DFT results

- CsCl-type RhMg (Pm-3m): PBE volume 15.8 Å³/atom [experimental value: volume = 14.88 Å³/atom (diffraction)]
- Bi2OSeCl2 (P-4m2), on the lattice of Bi2OSCl2: PBEsol mean distance to the nearest neighbour 2.784 Å, mean distance from the Se site to its 4 nearest neighbours 2.608 Å
- rhombohedral ordered Cd0.5Zn0.5S (R3m): PBE computed smallest direct gap 1.575 eV
- monoclinic Co3 Ni2 Si10 (C2/m), +2.4% biaxial strain in the (001) plane, other dimensions held: MACE-MPA-0 (machine-learned potential) energy relative to the unstrained cell 17.84 meV/atom, mean in-plane stress, positive in tension 8.342 GPa
- GaAlO3 (R-3): PBEsol volume 9.2 Å³/atom
- tetragonal O4 Ta1 V1 (P-4m2): PBE volume 10.2 Å³/atom
- cubic Au1 Sn3 (Fm-3m): r2SCAN (remark: doubtful) mean Fermi velocity 10.26 10⁵ m/s
- monoclinic Nb1 O8 Ti1 Zr2 (C2/m): r2SCAN magnetic moment 0.08 μB/atom
- GeSi5C6 (P3m1): PET-OMAD-S+D3(BJ) (machine-learned potential) elastic constant C44 146.5 GPa
- trigonal ZnS (zinc(II) sulfide) (P3m1), -2% biaxial strain in the (0001) plane: PBEsol lattice constant a 3.712 Å, lattice constant c 43.93 Å, density 4.322 g/cm³, mean distance to the nearest neighbour 2.297 Å, shortest distance from Zn to its first shell of neighbours 2.296 Å, longest distance from Zn to its first shell of neighbours 2.315 Å [experimental value: unstrained ZnS (phase not stated): density = 4.087 g/cm³ (298 K)]
- rhombohedral ordered AlP0.25As0.75 (R3m): GFN1-xTB (tight binding) volume 21.6 Å³/atom
- monoclinic Bi1 O3 Sc1 (Cc), -1.2% biaxial strain in the (100) plane: PBE computed band gap 2.57 eV
- hexagonal Ge1 Pt6 Si2 (P-62m), -3% uniaxial strain along [11-20]: PET-OMat-S (machine-learned potential) volume 15.3 Å³/atom
- Ba2ZrSnO6 (P4/mmm), +1.2% biaxial strain in the (001) plane: PBEsol electron effective mass 0.31 m_e
- tetragonal Ge2 O6 Sn1 Ti1 (P4mm): PBEsol+U hole mass (harmonic mean over directions) 0.759 m_e
- NaNiO2 (P21/c), +3% biaxial strain in the (001) plane, other dimensions held: PBEsol computed band gap 0.00 eV
- rocksalt indium(III) antimonide, +1.5% biaxial strain in the (001) plane: LDA computed band gap 0.00 eV [experimental value: unstrained InSb (ZnS type, F-43m): band gap = 0.17 eV (298 K)]
- monoclinic Bi2 Cl8 Hg3 S2 (C2/m): LDA (VWN) computed smallest direct gap 2.885 eV [experimental value: band gap = 3.26 eV (optical measurement)]
- RbLiIBr (R3m): RPBE volume 37.9 Å³/atom
- InGaY2N4 (P-42m), -0.75% biaxial strain in the (100) plane: PBE volume 16.0 Å³/atom
- cubic Ag2 Pd1 Sn1 (Fm-3m): PBEsol formation energy -0.11 eV/atom
- orthorhombic AlSb (aluminum antimonide) (Pmmn), +1.6% biaxial strain in the (100) plane: SevenNet-0 (machine-learned potential) (remark: doubtful) lowest optical phonon at the zone centre (negative if imaginary) 58.84 cm⁻¹
- rhombohedral Bi1 Li1 S3 (R-3c): PBEsol (remark: doubtful: it relaxed to a cell whose proportions differ from the given one's by over 8%) volume 21.9 Å³/atom
- cubic NiBi (nickel bismuthide) (Fm-3m), on the lattice of CuBi: PBE density of states within about 0.2 eV of the Fermi level 0.705 states/eV per atom, mean Fermi velocity 7.776 10⁵ m/s, largest spin moment on one atom 0.000 μB
- rocksalt tin(II) selenide, -0.8% biaxial strain in the (001) plane: PBEsol (remark: without LO-TO splitting) highest zone-center phonon 54 cm-1
- monoclinic Fe2 Mn2 O8 Pb1 (P2_1/c): PBE+U volume 12.4 Å³/atom
- NaCl-type potassium iodide, -1.5% uniaxial strain along [110], other dimensions held: PBEsol energy relative to the unstrained cell 0.657 meV/atom, uniaxial stress, positive in tension -0.314 GPa
- Sn3SiC4 (P-43m): LDA volume 14.0 Å³/atom
- GeSi2O6 (C222), +1% uniaxial strain along [001], other dimensions held: PBE (remark: doubtful) hole mass (harmonic mean over directions) 2.995 m_e
- HgMg3S2Se2 (P3m1): SevenNet-0 (machine-learned potential) lowest optical phonon at the zone centre (negative if imaginary) 27.30 cm⁻¹
- GaAl2Sb2As (P3m1), +2% biaxial strain in the (10-10) plane: HSE06 (remark: doubtful: the step to a band edge, which was taken from another method's bands, may not hold here) computed band gap 0.20 eV
- rhombohedral Al3 N7 Sc4 (R-3m), -3% biaxial strain in the (0001) plane: PBEsol hole mass (harmonic mean over directions) 0.493 m_e, energy relative to the unstrained cell 33.46 meV/atom, mean in-plane stress, positive in tension -18.62 GPa